DFT results

We ran PBE on InGaAl4Sb6 (P3m1) and found that its cell parameter a is 4.453 Å and its c-axis lattice parameter is 21.79 Å.
When β-NaS is calculated with PBEsol, the cell parameter a is 4.456 Å, the c-axis lattice parameter is 10.05 Å, the density is 2.116 g/cm3, the ⟨dNN⟩ is 2.516 Å and the smallest interatomic separation is 2.165 Å. Experimentally, NaS (P63/mmc) has a = 4.494, c = 10.228 Å (X-ray rotation and powder photographs) and a density of 2.05 g/cm³ (β, Li2O2 type).
When chlorine substituting for sulfur in cubic potassium sulfide (K2S) (Fm-3m) (1 out of 8) is calculated with r2SCAN, the cell parameter a is 7.481 Å, the avg. dopant–NN distance (8 neighbors) is 3.375 Å and the lattice volume change on a per-atom basis is 2.964 %.
When nitrogen substituting for oxygen in cubic perovskite MoBaO3 (Pm-3m) (8.33% N doping) is calculated with r2SCAN, the cell parameter a is 4.042 Å, the avg. dopant–NN distance (2 neighbors) is 1.895 Å and the lattice volume change on a per-atom basis is 0.031 %.
When monoclinic hafnium titanium oxide (HfTiO4) (P2/c) is calculated with PBEsol, the cell parameter a is 5.466 Å, the length of lattice vector b is 5.479 Å, the c-axis lattice parameter is 5.736 Å, the density is 6.366 g/cm3, the ⟨dNN⟩ is 1.945 Å and the conventional-cell β is 118.1 degrees. In the lab, HfTiO4 (Pbcn) shows a density of 7.21 g/cm³.
When Zr substituting for Ta in VTaC2 (P4/mmm) (1 in 8) is calculated with r2SCAN, the cell parameter a is 3.080 Å, the c-axis lattice parameter is 4.338 Å, the avg. dopant–NN distance (6 neighbors) is 2.213 Å and the lattice volume change on a per-atom basis is 1.116 %.
We ran PBEsol on trigonal copper indium aluminum oxide (Cu2InAlO4) (P-3m1) and found that its cell parameter a is 3.068 Å and its c-axis lattice parameter is 11.58 Å.
We ran r2SCAN+D3(BJ) on YCl3 (C2/m) and found that its cell parameter a is 6.853 Å, its length of lattice vector b is 11.82 Å, its c-axis lattice parameter is 6.334 Å, its density is 2.708 g/cm3, its ⟨dNN⟩ is 2.640 Å and its conventional-cell β is 111.0 degrees. As measured, YCl3 (C2/m) has a = 6.92, b = 11.94, c = 6.44 Å (diffraction, on the paper's own axes) and a density of 2.61 g/cm³ (monoclinic, 298 K, X-ray density).
When AlZr2C MAX phase is calculated with LDA, the cell parameter a is 3.270 Å, the c-axis lattice parameter is 14.39 Å, the density is 5.518 g/cm3, the ⟨dNN⟩ is 2.451 Å and the smallest interatomic separation is 2.263 Å. As measured, AlZr2C (P63/mmc) has a = 3.324, c = 14.571 Å (polycrystal, XRD) and a density of 5.3 g/cm³ (theoretical density from lattice parameters).
We ran PBEsol on germanium substituting for silicon (site 2 of 3) in tetragonal Si5C (I-4m2) (1 out of 45) and found that its cell parameter a is 3.570 Å, its c-axis lattice parameter is 15.41 Å, its avg. dopant–NN distance (4 neighbors) is 2.316 Å and its lattice volume change on a per-atom basis is 0.222 %.
When orthorhombic Fe2PtCo intermetallic (Pmmm) is calculated with PBEsol, the cell parameter a is 2.633 Å, the length of lattice vector b is 3.525 Å, the c-axis lattice parameter is 5.240 Å, the density is 12.49 g/cm3, the ⟨dNN⟩ is 2.498 Å and the smallest interatomic separation is 2.435 Å.
When yttrium substituting for scandium in cubic LiSc2Pt intermetallic (Fm-3m) (1 out of 16) is calculated with r2SCAN, the cell parameter a is 6.619 Å, the avg. dopant–NN distance (8 neighbors) is 2.933 Å and the lattice volume change on a per-atom basis is 1.424 %.
We ran PBE on 2-MnP4 and found that its cell parameter a is 5.108 Å, its length of lattice vector b is 5.833 Å, its c-axis lattice parameter is 5.863 Å, its density is 4.062 g/cm3, its ⟨dNN⟩ is 2.216 Å and its smallest interatomic separation is 2.190 Å. Experimentally, it has a = 5.861, b = 5.104, c = 5.836 Å (diffraction, on the paper's own axes) and a density of 4.065 g/cm³ (triclinic 2-layer (2L), 298 K, X-ray density).
We ran PBE+D3(BJ) on PtS2 (P-3m1) and found that its cell parameter a is 3.579 Å, its c-axis lattice parameter is 4.668 Å, its density is 8.312 g/cm3, its ⟨dNN⟩ is 2.392 Å and its average layer-to-layer distance is 4.668 Å. Experiment gives it a = 3.544, c = 5.029 Å (CdI2 type) and a density of 7.66 g/cm³ (hexagonal, powder).
When rhombohedral zinc platinum arsenide (ZnPtAs2) (R3m) is calculated with PBEsol, the cell parameter a is 4.021 Å, the c-axis lattice parameter is 18.48 Å, the density is 7.899 g/cm3, the ⟨dNN⟩ is 2.396 Å and the smallest interatomic separation is 2.389 Å.
We ran r2SCAN on monoclinic Zr3Hf2CN4 (Cm) and found that its cell parameter a is 5.618 Å, its length of lattice vector b is 3.244 Å and its c-axis lattice parameter is 13.35 Å.